Crystal, Space group, Case, Method, Remark, Result, measured
Fe2 Ni1, -, "(10-10) film, about 10 Å thick ({211} on the underlying cubic axes), with Mn for the outermost Fe", DFT-LDA, -, net magnetization 2.17 μ_B/atom, -
Bi1 Se1 Te1 Tl1, No. 160, -, SevenNet-l3i5 (machine-learned potential), -, min. optical phonon freq. at Γ (imag. as negative) 35.53 cm-1, -
Cr3Si-type Ta3Si, -, "Bi-for-Si substitution, 12.5% Bi", DFT (PBE), -, a 5.160 Å; average distance from the dopant site to its 12 nearest neighbors 2.995 Å; lattice volume change on a per-atom basis 2.167 %, -
Al3 Nb1 Ti2, No. 164, -, DFT-LDA, doubtful: it includes the strain energy of another functional's geometry, formation energy from the elements -0.28 eV per atom, -
Cr1 Fe1 O3, No. 148, "Ni-for-Fe substitution, 1 in 8", r2SCAN+rVV10, -, computed width of the largest electronic gap close to EF 0.838 eV; computed E_LUMO − E_HOMO 0.000 eV, "undoped Cr1 Fe1 O3 (alloy, R-3c): band gap 1.67 eV (diffuse reflectance at room temperature)"
HgPBr, Cm, "sheet, 1 layer", PBE+D3(BJ), doubtful, density of states N(E) averaged over approximately EF ± 0.2 eV 0.061 states/eV per atom, -
Cd1 Hg1 Te2(11-20) slab, No. 160, 6.9 Å film, HSE06 hybrid DFT, -, ionization energy 5.49 eV, -
Co1 Ni1 S2(10-10) slab, No. 164, 8.7 Å film, DFT-LDA, doubtful: it includes the strain energy of another functional's geometry, surface energy σ 0.83 J m-2, -
Ge1 Sn1, No. 166, "Ga-for-Sn substitution, 1 in 14", PET-MAD-S 1.6 (machine-learned potential), -, substitution energy -0.19 eV, -
rutile VO2(001) slab, No. 136, 4.3 Å film, rev-vdW-DF2, -, density of states N(E) averaged over approximately EF ± 0.2 eV 0.380 states/eV per atom; spin polarisation near the Fermi level 99.02 %; largest atomic spin magnetic moment 0.810 μB, -
wurtzite BeTe(11-20) slab, -, 12.0 Å film, DFT (PBEsol), -, electron affinity (EA) 3.17 eV, -
CeCu2SiGe, I4mm, "(100) surface, 4.1 Å film", DFT (PBE), -, computed energy band gap 0.00 eV, -
Hf3 N6 Nb2 Ta1, No. 156, "Zr-for-Hf substitution (site 1 of 3), 1 in 12", DFT-LDA, -, a 3.016 Å; unit-cell parameter c 16.29 Å; average distance from the dopant site to its 6 nearest neighbors 2.225 Å; lattice volume change on a per-atom basis 0.148 %, -
Br2 Lu1 O2 Sc1, No. 99, "sheet, 2 layers", optB88-vdW, doubtful, ionization energy 7.73 eV, -
Te(0001) slab, No. 152, 8.0 Å film, r2SCAN meta-GGA, -, work function 4.68 eV, "Te (hexagonal, P3121): work function 4.95 eV"
fergusonite LaNbO4, -, -, DFT (PBE), -, computed smallest direct gap 3.751 eV, "band gap 4.35 eV (monoclinic fergusonite, powder, UV-vis diffuse reflectance)"
As1 In4 P2 Sb1, No. 38, "neutral As-on-In antisite defect (next to 2 P and 2 Sb), 32-atom cell, from the pure elements", DFT (PBE), -, defect formation energy 1.25 eV, -
Mo2C, Pbcn, "W substituting for Mo, 6.25% W", DFT-LDA, -, density of states N(E) averaged over approximately EF ± 0.4 eV 0.543 states/eV per atom, -
Cl7 F1 I3 Sb1, No. 1, -, PBE+D3(BJ), -, V/N 31.3 Å³/atom, -
InAl2P3, Cm, "Cd substituting for In, 1 in 6", MACE-MPA-0 (machine-learned potential), -, substitution energy 0.30 eV, -
In1 N12 Sc2 Y9, No. 12, -, PET-OMAD-S (machine-learned potential), -, formation energy from the elements -1.72 eV per atom, -
O2 Ti1, No. 137, -, HSE06 hybrid DFT, -, computed energy band gap 4.02 eV, O2 Ti1 (phase not stated): band gap 3.22 eV
InGaSeTe, P3m1, "neutral Te vacancy (next to 3 Ga), 32-atom cell", HSE06@PBE, "doubtful: the step to a band edge, which was taken from another method's bands, may not hold here", computed width of the largest electronic gap close to EF 0.315 eV; computed E_LUMO − E_HOMO 0.315 eV, -
Ga1 In1 Se2, No. 123, "neutral vacant Se site (next to 2 Ga and 4 In), 32-atom cell, from the pure elements", r2SCAN meta-GGA, doubtful: it includes the strain energy of another functional's geometry, defect formation energy 1.11 eV, -